Al$_{2}$InN$_{3}$ in P6$_{3}$mc, No. 186; r2SCAN meta-GGA; computed minimum vertical gap between the valence and conduction bands 1.72 eV
GaAuTeS in Cc, No. 9; HSE06 hybrid DFT; computed minimum vertical gap between the valence and conduction bands 2.12 eV
AlInCu$_{2}$Se$_{3}$S in P1, No. 1; r2SCAN meta-GGA; computed minimum vertical gap between the valence and conduction bands 0.80 eV
Zn3TeSe2 in Cc; r²SCANh; computed minimum vertical gap between the valence and conduction bands 2.29 eV; computed band gap with SOC 2.12 eV; theoretical density 5.43 g/cm³; E$_{hull}$ (compound itself excluded from the hull) 16 meV per atom
In$_{4}$AsP$_{3}$ in Amm2, No. 38; B3LYP; computed minimum vertical gap between the valence and conduction bands 0.92 eV; computed band gap with SOC 0.86 eV; theoretical density 4.73 g/cm³; E$_{hull}$ (compound itself excluded from the hull) 6 meV per atom
Al$_{2}$GaInO$_{6}$ in C2/c, No. 15; HSE06 hybrid DFT; computed minimum vertical gap between the valence and conduction bands 3.54 eV; computed band gap with SOC 3.54 eV
RbNa2HoI6 in C2; HSE06 hybrid DFT (remark: 4f levels left out); computed minimum vertical gap between the valence and conduction bands 4.65 eV
BaB$_{2}$S$_{4}$ in Cc, No. 9; r²SCANh; computed minimum vertical gap between the valence and conduction bands 3.76 eV; computed band gap with SOC 3.65 eV; theoretical density 3.15 g/cm³; E$_{hull}$ (compound itself excluded from the hull) -36 meV per atom
scheelite gadolinium orthovanadate; HSE06 hybrid DFT; computed minimum vertical gap between the valence and conduction bands 4.48 eV; computed band gap with SOC 4.45 eV
HgAs$_{2}$ in P$\bar{3}$m1, No. 164; HSE06 hybrid DFT; computed minimum vertical gap between the valence and conduction bands 1.43 eV
Ag$_{3}$Cs$_{3}$P$_{2}$ in R$\bar{3}$m, No. 166; r²SCAN+rVV10; computed minimum vertical gap between the valence and conduction bands 1.76 eV
Cu$_{2}$B$_{2}$Se$_{3}$S in C2, No. 5; r²SCANh; computed minimum vertical gap between the valence and conduction bands 2.27 eV; computed band gap with SOC 2.26 eV; theoretical density 5.38 g/cm³; E$_{hull}$ (compound itself excluded from the hull) 8 meV per atom
GaCdSbS in Pmn2$_{1}$, No. 31; HSE06 hybrid DFT; computed minimum vertical gap between the valence and conduction bands 1.00 eV
kusachiite (copper bismuthate); r2SCAN meta-GGA; computed minimum vertical gap between the valence and conduction bands 1.42 eV
AlZn$_{2}$CuSe$_{4}$ in I$\bar{4}$2m, No. 121; r²SCANh; computed minimum vertical gap between the valence and conduction bands 2.19 eV; computed band gap with SOC 2.14 eV; theoretical density 5.03 g/cm³; E$_{hull}$ (compound itself excluded from the hull) 0 meV per atom
KVHP$_{2}$O$_{8}$ in Pc, No. 7; r²SCAN+U; computed minimum vertical gap between the valence and conduction bands 1.41 eV
Be$_{4}$CsP$_{3}$ in P4/mmm, No. 123; HSE06 hybrid DFT; computed minimum vertical gap between the valence and conduction bands 1.52 eV
CdZn3O4 in P3m1; HSE06 hybrid DFT; computed minimum vertical gap between the valence and conduction bands 1.70 eV; computed band gap with SOC 1.70 eV [expt.: CdZn3O4 (alloy, P63mc): band gap = 2.46 eV (film, near-band-edge luminescence)]
In$_{3}$AuO$_{6}$ in C2/m, No. 12; HSE06 hybrid DFT; computed minimum vertical gap between the valence and conduction bands 1.61 eV
chromium trifluoride in R$\bar{3}$c, No. 167; HSE06 hybrid DFT; computed minimum vertical gap between the valence and conduction bands 5.31 eV
In$_{2}$CdGeN$_{4}$ in Pmn2$_{1}$, No. 31; HSE06+D3; computed minimum vertical gap between the valence and conduction bands 1.56 eV; theoretical density 7.03 g/cm³; E$_{hull}$ (compound itself excluded from the hull) 17 meV per atom
Aurivillius-phase barium bismuth tantalate in I4/mmm, No. 139; HSEsol; computed minimum vertical gap between the valence and conduction bands 3.92 eV; theoretical density 9.46 g/cm³; E$_{hull}$ (compound itself excluded from the hull) 20 meV per atom
CaWO4 in I41/a; r2SCAN meta-GGA; computed minimum vertical gap between the valence and conduction bands 4.60 eV
InMg$_{2}$AgSe$_{4}$ in Pmn2$_{1}$, No. 31; HSE06 hybrid DFT; computed minimum vertical gap between the valence and conduction bands 2.23 eV